First-principles data

CsCl-type PdIn, (110) surface plane, 13.8 Å thick film / MACE-MPA-0 (machine-learned potential) / surface energy per unit area: 0.66 J m-2
wurtzite CdSe / DFT (PBEsol) / calculated band gap: 0.50 eV; vs measured: band gap = 1.74 eV (α, 298 K)
YCuCoP2 [I-4m2], (100) surface plane, 3.9 Å thick film / DFT (PBEsol) (remark: doubtful: it includes the strain energy of another functional's geometry) / surface energy per unit area: 1.43 J m-2
MnP-type PtGe [Pnma] / DFT (PBE) / enthalpy of formation: -0.46 eV/atom; vs measured: formation enthalpy = -90.79 kJ/mol (direct synthesis calorimetry)
monoclinic NaOH, (010) surface plane, 8.4 Å thick film / DFT (PBEsol) / CBM depth below vacuum: 1.48 eV
In2AgSn [P4/mmm], (110) surface plane, 9.4 Å thick film / DFT (PBEsol) / work function: 4.16 eV
ZnAl2Se2Te2 [C2] / rSCAN (remark: doubtful: it includes the strain energy of another functional's geometry) / enthalpy of formation: -0.77 eV/atom
hexagonal diamond Sn [P63/mmc], (10-10) surface, 8.0 Å film, hydrogen-capped / PBE+D3 / CBM depth below vacuum: 3.89 eV
ScTaRuFe [P4mm], (110) surface, 6.6 Å film / DFT (PBEsol) / surface energy per unit area: 2.53 J m-2
HfTi2NiSi4 [Pm] / DFT (r2SCAN) / volume: 15.2 A^3/atom
MgCdZnO3 [P3m1], Cu substituting for Mg, under -1% of biaxial strain in the (0001) plane, 1 in 4 / DFT (PBEsol) / total spin moment per cell: 1.04 Bohr magnetons / maximum local spin moment: 0.571 Bohr magnetons
MgCdZn4O6 [P1], Al-on-Zn substitution (site 4 of 4), substitution level 1/8 / DFT (PBEsol) / a-axis length: 3.271 Å / b lattice parameter: 5.277 Å / c: 8.776 Å / average of the 4 shortest interatomic distances from the doping site: 1.818 Å / change in average atomic volume: -0.222 %
Cs2LiGaF6 [P-3m1] / DFT (PBEsol) / mean high-frequency relative permittivity: 2.291 / zero-frequency electronic refractive index (directional average): 1.514 / Δn (ne − no): -0.007
Nb4CN2 [I4/mmm] / DFT (PBE) (remark: without LO-TO splitting) / highest optical phonon frequency at Γ: 677 cm^-1
chalcopyrite MgGeP2, (110) surface plane, 4.1 Å thick film / HSE06@PBE / calculated band gap: 2.05 eV; vs measured: bulk MgGeP2 (sphalerite, F-43m): band gap = 2.0 eV
Sc3InGaN5 [R3m] / DFT (r2SCAN) / harmonic mean of the directional hole effective masses: 0.610 m_e / ΔH_mix relative to Sc3In2N5 (R-3m) and Sc3Ga2N5 (R-3m): 11.50 meV per atom